## RhI2Br (C2/m)
r2SCAN+D4 results
m*_DOS,e: 1.71 m₀
minimum energy separation to the next conduction band for states near the CBM: 0.18 eV
electron effective mass in the lightest direction: 0.63 m₀
m*_e along the heaviest axis: 3.37 m₀
vertical energy gap from the conduction band edge to the next band up: 0.37 eV
hole density-of-states effective mass: 4.46 m₀

## PbO (I4/mmm)
DFT (r2SCAN) results
m*_DOS,e: 0.638 m₀
electron effective mass in the lightest direction: 0.394 m₀
m*_e along the heaviest axis: 2.178 m₀
vertical energy gap from the conduction band edge to the next band up: 1.20 eV
hole density-of-states effective mass: 3.35 m₀
smallest principal effective mass of holes: 0.767 m₀

## KFeS2 (C2/c)
DFT (r2SCAN) results
m*_DOS,e: 5.888 m₀
electron effective mass in the lightest direction: 2.231 m₀
m*_e along the heaviest axis: 24.152 m₀
vertical energy gap from the conduction band edge to the next band up: 0.12 eV
hole density-of-states effective mass: 2.303 m₀
smallest principal effective mass of holes: 0.763 m₀

## Zn4P2Se (P4_2/nmc)
DFT (r2SCAN) results
m*_DOS,e: 0.70 m₀
electron effective mass in the lightest direction: 0.20 m₀
m*_e along the heaviest axis: 23.55 m₀
vertical energy gap from the conduction band edge to the next band up: 0.04 eV
hole density-of-states effective mass: 1.40 m₀
smallest principal effective mass of holes: 0.53 m₀

## TlBa2NbO6 (Fm-3m)
DFT (r2SCAN) results
m*_DOS,e: 0.70 m₀
electron effective mass in the lightest direction: 0.34 m₀
m*_e along the heaviest axis: 0.34 m₀
vertical energy gap from the conduction band edge to the next band up: 1.32 eV
hole density-of-states effective mass: 8.76 m₀
smallest principal effective mass of holes: 0.77 m₀

## cuprite-type Ag2O
DFT (r2SCAN) results
m*_DOS,e: 0.525 m₀
electron effective mass in the lightest direction: 0.531 m₀
m*_e along the heaviest axis: 0.531 m₀
vertical energy gap from the conduction band edge to the next band up: 2.23 eV
hole density-of-states effective mass: 2.569 m₀
smallest principal effective mass of holes: 1.132 m₀
measured: electron mass = 0.7 m_e

## IrSbSe (Pca2_1)
DFT (r2SCAN) results
m*_DOS,e: 0.68 m₀
electron effective mass in the lightest direction: 0.67 m₀
m*_e along the heaviest axis: 0.74 m₀
vertical energy gap from the conduction band edge to the next band up: 0.54 eV
hole density-of-states effective mass: 1.74 m₀
smallest principal effective mass of holes: 0.42 m₀

## La2CuFeO6 (R-3)
r2SCAN+U results
m*_DOS,e: 2.95 m₀
minimum energy separation to the next conduction band for states near the CBM: 1.12 eV
electron effective mass in the lightest direction: 1.19 m₀
m*_e along the heaviest axis: 1.56 m₀
vertical energy gap from the conduction band edge to the next band up: 1.44 eV
hole density-of-states effective mass: 1.48 m₀

## V2O5 (P4/nmm)
r2SCAN+rVV10 results
m*_DOS,e: 4.67 m₀
electron effective mass in the lightest direction: 1.04 m₀
vertical energy gap from the conduction band edge to the next band up: 1.11 eV
hole density-of-states effective mass: 2.21 m₀
smallest principal effective mass of holes: 1.83 m₀
effective hole mass m_h* along the direction of largest mass: 3.46 m₀

## Li10AuN3 (Pmmm)
r2SCAN+rVV10 results
m*_DOS,e: 0.74 m₀
electron effective mass in the lightest direction: 0.14 m₀
m*_e along the heaviest axis: 1.87 m₀
vertical energy gap from the conduction band edge to the next band up: 0.98 eV
hole density-of-states effective mass: 2.48 m₀
smallest principal effective mass of holes: 0.72 m₀

## YAlGeO5 (Pbam)
DFT (r2SCAN) results
m*_DOS,e: 0.51 m₀
electron effective mass in the lightest direction: 0.48 m₀
m*_e along the heaviest axis: 0.56 m₀
vertical energy gap from the conduction band edge to the next band up: 0.52 eV
hole density-of-states effective mass: 11.67 m₀
smallest principal effective mass of holes: 3.62 m₀

## TlNbOCl4 (C2)
r2SCAN+rVV10 results
m*_DOS,e: 3.67 m₀
electron effective mass in the lightest direction: 0.64 m₀
vertical energy gap from the conduction band edge to the next band up: 2.33 eV
hole density-of-states effective mass: 1.04 m₀
smallest principal effective mass of holes: 0.39 m₀
effective hole mass m_h* along the direction of largest mass: 2.41 m₀

## Tl3SbS3 (R3m)
r2SCAN+rVV10 results
m*_DOS,e: 1.75 m₀
electron effective mass in the lightest direction: 0.65 m₀
m*_e along the heaviest axis: 0.82 m₀
vertical energy gap from the conduction band edge to the next band up: 1.45 eV
hole density-of-states effective mass: 2.18 m₀
smallest principal effective mass of holes: 0.69 m₀
measured: electron mass = 0.12 m_e (10 K, from exciton line shapes in wavelength-modulated reflection), hole mass = 0.196 m_e (light holes, 10 K, from exciton line shapes in wavelength-modulated reflection)

## Tl3AsSe3 (R3m)
r2SCAN+rVV10 results
m*_DOS,e: 0.31 m₀
electron effective mass in the lightest direction: 0.31 m₀
m*_e along the heaviest axis: 0.34 m₀
vertical energy gap from the conduction band edge to the next band up: 1.20 eV
hole density-of-states effective mass: 1.18 m₀
smallest principal effective mass of holes: 0.32 m₀

## SnS (Ama2)
DFT (r2SCAN) results
m*_DOS,e: 0.38 m₀
electron effective mass in the lightest direction: 0.09 m₀
m*_e along the heaviest axis: 0.88 m₀
vertical energy gap from the conduction band edge to the next band up: 3.24 eV
hole density-of-states effective mass: 0.34 m₀
smallest principal effective mass of holes: 0.08 m₀
measured: SnS (orthorhombic, Pnma): electron mass = 0.45 m_e (density-of-states), hole mass = 0.95 m_e (density-of-states)

## Mg2GeO4 (Imma)
DFT (r2SCAN) results
m*_DOS,e: 0.34 m₀
electron effective mass in the lightest direction: 0.31 m₀
m*_e along the heaviest axis: 0.37 m₀
vertical energy gap from the conduction band edge to the next band up: 1.64 eV
hole density-of-states effective mass: 7.49 m₀
smallest principal effective mass of holes: 1.92 m₀

## CuAlGeSiAs4 (I-4)
DFT (r2SCAN) results
m*_DOS,e: 0.48 m₀
electron effective mass in the lightest direction: 0.42 m₀
m*_e along the heaviest axis: 0.54 m₀
vertical energy gap from the conduction band edge to the next band up: 0.35 eV
hole density-of-states effective mass: 1.00 m₀
smallest principal effective mass of holes: 0.35 m₀

## MgGeO3 (Ibca)
DFT (r2SCAN) results
m*_DOS,e: 0.33 m₀
electron effective mass in the lightest direction: 0.30 m₀
m*_e along the heaviest axis: 0.39 m₀
vertical energy gap from the conduction band edge to the next band up: 2.68 eV
hole density-of-states effective mass: 23.31 m₀
smallest principal effective mass of holes: 4.90 m₀

## TlCrS2 (R3m)
r2SCAN+rVV10 results
m*_DOS,e: 1.03 m₀
electron effective mass in the lightest direction: 0.46 m₀
m*_e along the heaviest axis: 0.56 m₀
vertical energy gap from the conduction band edge to the next band up: 1.81 eV
hole density-of-states effective mass: 0.56 m₀
smallest principal effective mass of holes: 0.27 m₀

## Bi4SI2 (C2/m)
r2SCAN+D4 results
m*_DOS,e: 0.14 m₀
minimum energy separation to the next conduction band for states near the CBM: 0.54 eV
electron effective mass in the lightest direction: 0.13 m₀
m*_e along the heaviest axis: 0.25 m₀
vertical energy gap from the conduction band edge to the next band up: 0.63 eV
hole density-of-states effective mass: 0.21 m₀

## PbThV2O8 (I-4)
DFT (r2SCAN) results
m*_DOS,e: 3.09 m₀
electron effective mass in the lightest direction: 2.76 m₀
m*_e along the heaviest axis: 4.19 m₀
vertical energy gap from the conduction band edge to the next band up: 0.44 eV
hole density-of-states effective mass: 4.37 m₀
smallest principal effective mass of holes: 1.25 m₀

## anatase TiO2 (I41/amd)
DFT (r2SCAN) results
m*_DOS,e: 0.94 m₀
electron effective mass in the lightest direction: 0.46 m₀
m*_e along the heaviest axis: 4.28 m₀
vertical energy gap from the conduction band edge to the next band up: 0.71 eV
hole density-of-states effective mass: 4.22 m₀
smallest principal effective mass of holes: 1.23 m₀
measured: electron mass = 1 m_e (anatase, approximate), hole mass = 0.8 m_e (anatase, 298 K)

## GaSeI (P3m1)
r2SCAN+D4 results
m*_DOS,e: 0.17 m₀
minimum energy separation to the next conduction band for states near the CBM: 3.96 eV
electron effective mass in the lightest direction: 0.15 m₀
m*_e along the heaviest axis: 0.27 m₀
vertical energy gap from the conduction band edge to the next band up: 4.10 eV
hole density-of-states effective mass: 3.46 m₀

## Tl2PtSiS4 (I4/mcm)
r2SCAN+rVV10 results
m*_DOS,e: 0.854 m₀
electron effective mass in the lightest direction: 0.151 m₀
m*_e along the heaviest axis: 1.356 m₀
vertical energy gap from the conduction band edge to the next band up: 0.77 eV
hole density-of-states effective mass: 0.52 m₀
smallest principal effective mass of holes: 0.427 m₀